First-principles data

When orthorhombic RuNiSc in Imma, No. 74 is calculated with r²SCAN, the D_calc is 7.66 g cm⁻³, the energy above the convex hull of competing phases is 0 meV/atom, the crystal binding energy relative to isolated atoms is 5.44 eV/atom and the Fermi-level density of states is 0.81 per eV per atom.
When tetragonal Pt₅Si₂ in I4/mmm, No. 139 is calculated with r²SCAN, the computed energy gap is 0.00 eV.
We ran r²SCAN on the monoclinic Pt₂KP₂ (001) surface in C2/m, No. 12 and found that its E_surf is 0.36 J/m2.
When orthorhombic PtRhGe in Pnma, No. 62 is calculated with r²SCAN, the magnetic moment per atom is 0.00 μ_B/atom.
When Al knocked out of InSb at −2% strain is calculated with PBEsol with the dimer method, the activation energy E_a for return to the lattice site is 0.382 eV.
When hexagonal sodium orthoborate (Na₃BO₃) in P6₃/m, No. 176 is calculated with r²SCAN, the D_calc is 2.51 g cm⁻³, the energy above the convex hull of competing phases is 30 meV/atom and the crystal binding energy relative to isolated atoms is 4.68 eV/atom.
When a Σ5(310) Cu boundary containing B and Mg solutes is calculated with GGA-PBE, the grain boundary formation energy is -0.648 J/m2, the grain-boundary segregation energy E_seg is -0.988 eV per solute, the segregation energy of the least strongly bound solute atom is -0.648 eV and the grain boundary excess volume per unit area is 1.22 Å.
We ran HSE06+D3 on trigonal Mg₂B₃N₃Te₂ in P321, No. 150 and found that its computed energy gap is 3.41 eV.
We ran r²SCAN on cubic Ga₁₆Ir₇Zr₆ in Fm-3m, No. 225 and found that its ΔE_f is -0.67 eV/atom.
When orthorhombic ordered Ba₀.₅Sr₀.₅Al₃ in Pmm2, No. 25 is calculated with r²SCAN, the atomic volume is 25.1 A^3/atom.
We ran r²SCAN on hexagonal ThK₂H₆ in P-62m, No. 189 and found that its ΔE_f is -0.43 eV/atom.
When a crystal of ZnSe with nitrogen doping of 10^18 per cm³, thermally annealed at 800 °C following 800 °C growth at anion share 0 under hydrogen at 10^0 bar is calculated with HSE (33% exact exchange) defect energies in mass action, the log₁₀ of the free-hole density n_h in cm⁻³ is 17.74.
When magnesium-doped InP with a dopant concentration of 10^18.4 cm⁻³, grown at 1000 °C and anion share 0.7 is calculated with HSE (33% exact exchange) defect energies in mass action, the log₁₀ of the free-hole density n_h in cm⁻³ is 18.21 and the log10 of the compensating charge concentration in cm⁻³ is 17.48.
We ran VASP (PBEsol) on lithium-doped Cu₂O with a dopant concentration of 10^20.7 cm⁻³, grown at 1020 °C and anion share 0.1 and found that its acceptor transition level relative to the VBM is 0.145 eV and its log10 of the solid solubility limit in atoms/cm³ is 21.35.
As measured, AgCl (Fm-3m) has a formation enthalpy of -127 kJ/mol (298.15 K). When rock-salt silver chloride in Fm-3m, No. 225 is calculated with r²SCAN, the ΔE_f is -0.64 eV/atom.
We ran r²SCAN on orthorhombic PbCaBa in Pnma, No. 62 and found that its ΔE_f is -0.78 eV/atom.
We ran r²SCAN+rVV10 on the (112) surface of LaNiSnH in Pnma (no spin) and found that its vacuum work function is 3.61 eV.
We ran r²SCAN on trigonal NbPbS₂ in P3m1, No. 156 and found that its atomic volume is 22.2 A^3/atom.
We ran r²SCAN on cubic InZrPt₂ in Fm-3m, No. 225 and found that its atomic volume is 18.1 A^3/atom.
We ran r²SCAN on Hf2V3Os in R-3m and found that its magnetic moment per atom is 0.00 μ_B/atom.
When monoclinic Mo₂AcRbO₈ in C2/m, No. 12 is calculated with r²SCAN, the D_calc is 4.93 g cm⁻³, the energy above the convex hull of competing phases is 54 meV/atom and the crystal binding energy relative to isolated atoms is 5.77 eV/atom.
Measurements on Na2MoO4 (Fd-3m) find a volume of 13.50 Å³/atom (298 K, diffraction). When orthorhombic sodium molybdate (Na₂MoO₄) in Cmcm, No. 63 is calculated with r²SCAN, the atomic volume is 14.9 A^3/atom.
As measured, ZnTa2O6 (Pbcn) has a volume of 11.32 Å³/atom (diffraction). When trigonal zinc tantalate (ZnTa₂O₆) in P-31m, No. 162 is calculated with r²SCAN, the atomic volume is 11.6 A^3/atom.
We ran HSE on trigonal CdYNaF₆ in P3, No. 143 and found that its computed E_g (direct) is 7.68 eV.